Ti2Co5NiAl4 [I4/mmm] was studied in r2SCAN meta-GGA, where its theoretical density equals 6.464 g/cm3, its mean nearest-neighbour (NN) spacing equals 2.483 Å, its unit-cell edge length a equals 4.116 Å, its lattice parameter c equals 16.89 Å and its mean bond length between the Ti site and its 12 nearest neighbours equals 2.623 Å.

orthorhombic MnFe3PdPt5 [Pmm2, orthorhombic] was studied in r2SCAN meta-GGA (remark: not the ground state), where its net magnetic moment μ equals 1.63 μ_B/atom.

monoclinic ordered MgMnS1.5Se0.5 [Cm, monoclinic] was studied in HSE06 hybrid DFT, where its unit-cell edge length a equals 6.958 Å, its lattice constant b equals 4.050 Å, its lattice parameter c equals 13.44 Å, its theoretical density equals 2.972 g/cm3, its mean nearest-neighbour (NN) spacing equals 2.454 Å and its angle between the a and c axes of the conventional cell equals 100.0 °.

Within r2SCAN meta-GGA, rhombohedral Ba2BiTaO6 [R-3, rhombohedral] (-2.4% uniaxial strain along [11-20], other dimensions held) (remark: doubtful: the cells may differ in a second way, such as a distortion that only some of them made, so their differences needn't come from the stated change) is found to have a hole eff. mass (directional harmonic avg.) of 0.411 m_e.

C11H24Cl6Ga2Te2 [P-1] (at 1 GPa) was studied in optB86b-vdW, where its hole eff. mass (directional harmonic avg.) equals 5.997 m_e.

CaTiPb2O6 [F-43m] was studied in BEEF-vdW, where its CBM effective mass equals 0.37 m_e.

Within SevenNet-0 (machine-learned potential), rhombohedral CsSnF3 [R3c, rhombohedral] is found to have a V/N of 23.9 Å³ per atom. In the lab, CsSnF3 (P21/c) shows a volume of 22.72 Å³/atom (296 K, diffraction).

Within rVV10, trigonal Sn2SiSSe5 [P3m1, trigonal] (on the lattice of Sn2GeSSe5) is found to have an elastic stiffness constant C44 of 10.08 GPa and a Poisson's ratio (Voigt–Reuss–Hill average) of 0.303.

trigonal Ni2PdIn2 [P3m1, trigonal] was studied in DFT (PBEsol), where its DOS within ~0.2 eV of E_F equals 0.552 states/eV per atom, its Voigt–Reuss–Hill shear modulus equals 42.00 GPa, its polycrystalline Young's modulus (Hill) equals 113.7 GPa, its elastic stiffness constant C11 equals 183.3 GPa, its elastic stiffness constant C12 equals 115.8 GPa and its elastic stiffness constant C13 equals 79.69 GPa.

Within r2SCAN+rVV10, RuPdSi4 [R-3m] is found to have a DOS within ~0.2 eV of E_F of 0.345 states/eV per atom.

tetragonal CdSnTe2 [P4/mmm, tetragonal] was studied in r2SCAN meta-GGA, where its bulk modulus K equals 49 GPa.

tetragonal CaLaFe4Pb4 [P4/mmm, tetragonal] was studied in HSE06 hybrid DFT, where its formation energy from the elements equals 0.00 eV per atom.

monoclinic ZrNbSe3Te [Pm, monoclinic] (-1.5% biaxial strain in the (001) plane) was studied in r2SCAN+rVV10, where its unit-cell edge length a equals 6.274 Å, its lattice constant b equals 3.614 Å, its lattice parameter c equals 12.85 Å, its theoretical density equals 6.254 g/cm3, its mean nearest-neighbour (NN) spacing equals 2.652 Å and its shortest bond length from Te to its first coordination sphere equals 2.806 Å.

Within PBEsol+SOC, tetragonal FeRh4AgGa2 [P4/mmm, tetragonal] is found to have a DOS within ~0.2 eV of E_F of 0.500 states/eV per atom, a largest local spin magnetic moment μ_spin of 3.142 Bohr magnetons and a maximum magnitude of the site-projected orbital moment of 0.064 Bohr magnetons.

Cs2InH5 [P4/mmm] was studied in DFT (PBEsol), where its Debye temperature from elastic constants equals 217.1 K.

tetragonal Cu2CdHfSe4 [I-42m, tetragonal] (+1% uniaxial strain along [001], other dimensions held) was studied in DFT (PBEsol), where its E(ε) − E(0) equals 0.357 meV/atom and its uniaxial normal stress (compression negative) equals 0.818 GPa.